Simulation summary

[mBJ] monoclinic YLuGe₂O₇ [C2]: conduction-band effective mass = 0.56 mₑ
[TPSS] SnSb₂Te₄, 2D slab: calculated maximum bandgap in the neighbourhood of the Fermi energy = 0.694 eV, calculated E_gap (HOMO-LUMO) = 0.694 eV
[HSE06@PBE] β-Ge3N4 [P63/m], (0001) surface, 6.2 Å film: calculated smallest direct gap = 2.111 eV
[DFT-LDA] hexagonal boron nitride [P-6m2]: calculated Eg = 4.19 eV; vs observed: optical gap = 6.04 eV (deep-UV cryogenic micro-photoluminescence of the exciton)
[GGA-PBEsol] MgZnO2 [R-3m], neutral O vacancy, under -3% of biaxial strain in the (0001) plane ({111} on the underlying cubic axes), 28-atom cell, from the pure elements: formation enthalpy = 5.11 eV
[GGA-PBEsol] trigonal tin dioxide(0001) slab [P3₁21], 10.4 Å film: surface energy = 0.61 J m-2
[HSEsol] ScAlPb4Nb2O12 [Amm2]: calculated Eg = 3.40 eV
[GGA-PBEsol] W2MoGe2Si4 [Cm]: a = 8.563 Å, unit-cell edge length b = 3.231 Å, c-axis length = 9.725 Å